With RPBE, we obtain for Cd₄CuAuLi₂ [#160] a D(E) averaged from about 0.2 eV below to about 0.2 eV above EF of 0.294 states/eV per atom.

Calculations on AlGaP2 [P3m1] with PBEsol yield a mean atomic volume of 20.3 Å^3/atom.

Calculations on ordered AlAs₀.₅Sb₀.₅ [#31] with PET-OMat-S (machine-learned potential) yield a formation energy of -0.29 eV atom⁻¹.

With PBE, we obtain for Ti2MoWCN [Imm2] a D(E) averaged from about 0.2 eV below to about 0.2 eV above EF of 0.809 states/eV per atom.

With PBEsol, we obtain for Ru₃CN₂ [#38] (on the lattice of Ta3CN2) a D(E) averaged from about 0.2 eV below to about 0.2 eV above EF of 0.735 states/eV per atom.

Calculations on Fe [#225] with LDA (remark: doubtful) yield a mean atomic volume of 9.6 Å^3/atom. Experiment gives Fe (Fm-3m) a volume of 11.58 Å³/atom (diffraction).

With revTPSS, we obtain for SnMg₄GeSi₂N₈ [#1] a mean atomic volume of 11.9 Å^3/atom.

With PBEsol, we obtain for diamond-cubic Ge [Fd-3m] a lattice parameter a of 5.674 angstrom, a density of 5.281 g/cm^3 and an average nearest-neighbor distance ⟨dNN⟩ of 2.457 angstrom. In the lab, it shows a = 5.657 Å (diamond) and a density of 5.323 g/cm³ (diamond cubic, 293 K).

Calculations on wurtzite AlSb [#186] with GW (G0W0 from LDA) yield a calculated E_gap of 1.27 eV. As measured, AlSb (phase not stated) has a band gap of 1.6 eV (indirect, conduction minimum near X).

Calculations on MnFeNi6 [Fm-3m] with r2SCAN yield a magnetization M of 1.34 μB/atom.

With TPSS, we obtain for PdSe2 [P63/mmc] a calculated E_gap of 0.00 eV. Experimentally, PdSe2 (distorted pyrite-type orthorhombic, Pbca) has a band gap of 0.4 eV.

Calculations on Ba2HfO4 [I4/mmm] (-2% uniaxial strain along [001]) with HSE06@PBE yield a calculated E_gap of 5.01 eV.

With PBE, we obtain for Mo₅ZrN₆ [#12] a mean atomic volume of 10.5 Å^3/atom.

With PBE, we obtain for gamma-Ge₃N₄ a formation energy of 0.07 eV atom⁻¹. Measurements on Ge3N4 (phase not stated) find a formation enthalpy of -63 kJ/mol.

Calculations on Sn₅MgO₆ [#99] with r2SCAN yield a directionally averaged hole effective mass (harmonic mean) of 1.214 mₑ.

Calculations on HgCdMgO₃ [#36] with PBEsol yield a formation energy of -1.31 eV atom⁻¹.

Calculations on InYN₂ [#141] with MACE-MPA-0+D3(BJ) (machine-learned potential) (remark: without LO-TO splitting) yield a highest optical phonon frequency at Γ of 462 cm⁻¹.

With revPBE, we obtain for Fe4Co3Pt [P4/mmm] (remark: doubtful: it includes the strain energy of another functional's geometry) a formation energy of -0.07 eV atom⁻¹.

With PBEsol, we obtain for Ba₂PCl [#166] (-0.8% uniaxial strain along [11-20]) a mean atomic volume of 33.8 Å^3/atom. Measurements on unstrained Ba2PCl (R-3m) find a volume of 35.15 Å³/atom (diffraction).

With LDA, we obtain for Mn3Co3Sn2 [Amm2] (-3% biaxial strain in the (001) plane, other dimensions held) a magnetization M of 0.99 μB/atom.

With PBEsol, we obtain for ZrTiO4 [C2/m] (-1% biaxial strain in the (001) plane) (remark: doubtful) a directionally averaged hole effective mass (harmonic mean) of 2.015 mₑ.

With SevenNet-0 (machine-learned potential), we obtain for SnInAg₇Au [#6] (+0.8% uniaxial strain along [001]) an energy difference ΔE with respect to the unstrained lattice of 0.190 meV/atom and a uniaxial stress (+ tensile, − compressive) of 0.381 GPa.

With PBEsol, we obtain for Co₂PI [#166] a formation energy of -0.21 eV atom⁻¹.

Calculations on PtBa₂H₆ [#64] with PBEsol yield a lattice parameter a of 14.43 angstrom, a cell parameter along the b axis of 5.888 angstrom, a lattice parameter c of 5.889 angstrom, a density of 6.314 g/cm^3 and an average nearest-neighbor distance ⟨dNN⟩ of 2.089 angstrom.